compound, symmetry, system, functional, result, experimental value
Ca₂Ni₂V, C2/m, -, PET-OMat-S (machine-learned potential), θD from the mean sound velocity 316.3 K, -
CuGaIrPt, F4̄3m, -, GGA-PBEsol, atomic volume 13.4 Å3/atom, -
Lu₂Rh₂Sb, Immm, lattice fixed to that of La₂Rh₂Sb, HSE, calculated band gap 0.00 eV, -
CaCu₄Sn, F4̄3m, -, HSE, aggregate compressional wave velocity VP 4.581 km s⁻¹; transverse wave speed cT in a polycrystalline solid 2.613 km s⁻¹; θD from the mean sound velocity 343.2 K, -
Ga3NAs2, I-4m2, -, GGA-PBEsol, atomic volume 18.3 Å3/atom, -
PdSi₅V₄, P4/mmm, -, r²SCAN, "density 5.737 g/cm³; average nearest-neighbour interatomic distance 2.555 Å; a-axis length 3.123 Å; lattice parameter c 13.37 Å; ⟨dNN⟩ (V site, 8-fold coordination) 2.550 Å", -
GaLiSSe, I2₁2₁2₁, -, r²SCAN, minimum optical phonon frequency ω_min at the Γ point (imaginary modes negative) 90.70 cm-1, -
TiNiSi, P63mc, -, HSE, atomic volume 13.2 Å3/atom, TiNiSi (Pnma): volume 13.19 Å³/atom (diffraction)